First-principles data

At the DFT (PBEsol) level, Ti2CuAl (space group P4/mmm, tetragonal) shows a near-Fermi-level density of states (DOS, window half-width ≈ 0.2 eV) of 1.227 states/eV per atom, a Fermi velocity averaged over the Fermi surface of 2.867 10⁵ m/s and a maximum atom-resolved spin moment of 0.001 Bohr magnetons. According to HSE06@PBE, InGaAl4N6 (space group Cm, monoclinic) (-1.6% isotropic strain within the (100) plane) has a theoretical electronic band gap of 3.74 eV. At the DFT (PBEsol) level, Ba2ScTaO6 (space group Pmm2, orthorhombic) (remark: doubtful) shows an electron effective mass of 0.48 mₑ. According to DFT (PBE), Mo3Cr2B (space group P4132, cubic) has a magnetic moment per atom of 0.00 μB/atom. At the PET-OMat-S (machine-learned potential) level, TaMoO4 (space group P-421m, tetragonal) (remark: doubtful: it relaxed to a cell whose proportions differ from the given one's by over 8%) shows an elastic stiffness c44 of 76.74 GPa, an isotropic Poisson ratio (VRH) of 0.315, an aggregate compressional wave velocity VP of 6.483 km/s, a transverse elastic wave velocity in the polycrystal of 3.369 km/s and a θD^el of 484.7 K. According to DFT-LDA, Bi2RuFeO6 (space group R3, rhombohedral) (uniaxial [0001] strain of +3%) has a near-Fermi-level density of states (DOS, window half-width ≈ 0.2 eV) of 0.772 states/eV per atom, a spin polarisation of the electronic states near the Fermi level of 19.93 % and a maximum atom-resolved spin moment of 3.552 Bohr magnetons. At the DFT (PBEsol) level, Au3CuSn4 (space group P2/m, monoclinic) (uniaxial [001] strain of -3%) shows a theoretical electronic band gap of 0.00 eV. According to r2SCAN+rVV10, Ti2ZnSn (space group Pmmm, orthorhombic) has a near-Fermi-level density of states (DOS, window half-width ≈ 0.2 eV) of 0.668 states/eV per atom and a Fermi velocity averaged over the Fermi surface of 3.588 10⁵ m/s. At the optB86b-vdW level, Ge5S3Se7 (space group Cm, monoclinic) (remark: doubtful: it includes the strain energy of another functional's geometry) shows a formation energy per atom of -0.20 eV atom⁻¹. At the PBEsol0 level, MgCdSe2 (space group P3m1, trigonal) shows a theoretical electronic band gap of 2.79 eV. According to DFT (PBEsol), hcp elemental rhodium (space group P63/mmc, hexagonal) has a near-Fermi-level density of states (DOS, window half-width ≈ 0.2 eV) of 1.718 states/eV per atom. At the DFT (PBE) level, VZn3 (space group Pm-3m, cubic) shows a bulk modulus of 124 GPa. According to GFN1-xTB (tight binding), Ge3C (space group P-4m2, tetragonal) has a G_VRH of 46.58 GPa, an isotropic Young's modulus in the Voigt–Reuss–Hill (VRH) scheme of 120.2 GPa, an elastic stiffness c11 of 163.5 GPa, an elastic stiffness c12 of 57.05 GPa, an elastic stiffness c13 of 66.83 GPa and an elastic stiffness c33 of 152.1 GPa. According to rev-vdW-DF2, MnSbTe3 (space group C2/m, monoclinic) has an average distance from the Sb site to its 4 nearest neighbors of 2.997 Å. At the DFT (r2SCAN) level, Zn3SeTe2 (space group P3m1) shows a θD^el of 243.0 K. At the DFT (PBEsol) level, GeO2 (germanium(IV) oxide) (space group I41/amd, tetragonal) (remark: without LO-TO splitting) shows a maximum zone-center phonon frequency (no LO-TO splitting) of 797 cm⁻¹. As measured, GeO2 (rutile, P42/mnm) has a highest zone-centre phonon of 870 cm⁻¹ (single crystal, nonpolarized backscattering Raman). According to TASK, SrSnO2 (space group P4mm, tetragonal) (remark: doubtful) has a harmonic mean of the directional hole effective masses of 0.686 mₑ. According to DFT (PBE), thortveitite-type cadmium diarsenate (space group C2/m, monoclinic) (+1.5% isotropic strain within the (001) plane) (remark: doubtful: the differences between the cells may be largely numerical noise or rounding) has a harmonic mean of the directional hole effective masses of 1.742 mₑ. According to RPBE, LaIn3 (space group Pm-3m, cubic) has a cell volume per atom of 28.3 Å^3/atom. According to DFT (r2SCAN), SnSi3Ge4 (space group P-4m2, tetragonal) (uniaxial [001] strain of -1.6%) has a cell volume per atom of 22.8 Å^3/atom. At the DFT (PBE) level, HfW5N6 (space group P-6m2) shows a near-Fermi-level density of states (DOS, window half-width ≈ 0.4 eV) of 0.493 states/eV per atom. According to SevenNet-0 (machine-learned potential), PbSiGe2 (space group P-4m2, tetragonal) (uniaxial [110] strain of -1%) (remark: doubtful: it relaxed to a cell whose proportions differ from the given one's by over 8%) has an energy difference ΔE with respect to the unstrained lattice of 0.181 meV per atom and a stress along the uniaxial loading direction (positive for tension) of -0.210 GPa. At the DFT (PBE) level, a sheet of MnBr2 shows an avg. NN distance rNN of 2.704 Å, a thickness between the outermost atoms of 3.018 Å, an a of 3.886 Å and an average distance from the Mn site to its 4 nearest neighbors of 2.704 Å. According to MACE-MPA-0 (machine-learned potential), CdZn2O3 (space group P3m1, trigonal) has a formation energy per atom of -1.39 eV atom⁻¹. According to MACE-MPA-0 (machine-learned potential), LaAgSTe (space group P21/c, monoclinic) has a min. optical phonon freq. at Γ (imag. as negative) of 38.13 cm⁻¹. According to GFN1-xTB (tight binding), alpha-Sn (space group Fd-3m) has a cell volume per atom of 34.4 Å^3/atom. When it is measured, the volume is 34.19 Å³/atom (diffraction). At the DFT (PBEsol) level, IrPt2PdSi4 (space group Pm, monoclinic) (uniaxial [010] strain of -0.5%) shows a cell volume per atom of 14.5 Å^3/atom. At the DFT (PBE) level, Ta3V8W (space group R3m, rhombohedral) (+1.2% isotropic strain within the (0001) plane) shows an a of 5.077 Å, a lattice parameter c of 24.27 Å, a calculated density of 10.43 g/cc, an avg. NN distance rNN of 2.633 Å, a smallest first-neighbour distance of vanadium of 2.483 Å and a longest V–neighbour distance in the first coordination sphere of 2.544 Å. At the DFT-LDA level, Mg2TiGeO6 (space group R3) (-0.5% uniaxial strain along [0001]) shows an electron effective mass of 1.39 mₑ. At the GFN1-xTB (tight binding) level, HfTi7N8 (space group P2/m) shows a bulk modulus of 226 GPa. At the MACE-MPA-0 (machine-learned potential) level, PtNiAl4 (space group I422, tetragonal) shows a formation energy per atom of -0.62 eV atom⁻¹. At the HSE06@PBE level, a two-dimensional crystal of GeS (germanium(II) sulfide) (+1% equibiaxial in-plane strain) shows a theoretical electronic band gap of 2.49 eV.